Calculated properties

ordered Hf0.5Zr0.5N (P-6m2)
functional: r2SCAN
remark: doubtful
average Fermi velocity: 4.688 10⁵ m/s

TiIrAl2 (I-4m2)
functional: SevenNet-0 (machine-learned potential)
remark: without LO-TO splitting
highest optical phonon frequency at Γ: 293 cm^-1

zinc-blende BP (F-43m)
functional: PBEsol on HSE06 bands + spin-orbit coupling
electron mobility (directional average, 300 K): 1400 cm²/(V s)
electron mobility μ_e in the loading direction at T = 300 K: 1400 cm²/(V s)
electron mobility μ_e at 300 K averaged over directions normal to the stress axis: 1400 cm²/(V s)
Tr(μ_h)/3 at T = 300 K: 1020 cm²/(V s)
μ_h along the stress axis at 300 K: 1020 cm²/(V s)
mean hole mobility transverse to the applied stress at 300 K: 1020 cm²/(V s)
observed: electron mobility 120 cm²/(V s) (zincblende, 300 K, drift mobility), hole mobility 70 cm²/(V s) (sphalerite, low-temperature, 298 K)

face-centered cubic iridium
functional: PBE
elastic constant C44: 254.1 GPa
ν_H: 0.240
polycrystalline longitudinal sound velocity: 5.406 km s⁻¹
transverse elastic wave velocity in the polycrystal: 3.160 km s⁻¹
Debye characteristic temperature from elastic data: 427.6 K
observed: C44 270 GPa (0 K), Poisson's ratio 0.26 (fcc, 293 K), longitudinal speed of sound 5.32 km/s (polycrystal), transverse speed of sound 3050 m/s (fcc), Debye temperature 425 K (fcc, 0 K)

tetragonal zirconia, biaxial ε_∥ = +3%, (001) plane
functional: PBEsol
mean atomic volume: 12 Å^3/atom
observed: unstrained ZrO2 (P42/nmc): volume 11.16 Å³/atom (diffraction)

AlBPSb (P3m1)
functional: AM05
computed lowest direct band-gap energy E_dir: 1.144 eV

bct tin (I4/mmm)
functional: RPBE
bulk modulus K: 35 GPa
observed: bulk modulus 56.65 GPa (body-centered tetragonal, high-pressure phase, extrapolated to zero pressure, diamond anvil XRD)

GaAlO3 (R3m), -1% biaxial strain in the (0001) plane
functional: LDA
remark: doubtful: it relaxed to a cell whose proportions differ from the given one's by over 8%
hole conductivity effective mass (directional harmonic mean): 0.779 m₀
strain energy per atom: 3.255 meV/atom
average in-plane stress (tensile positive): -4.720 GPa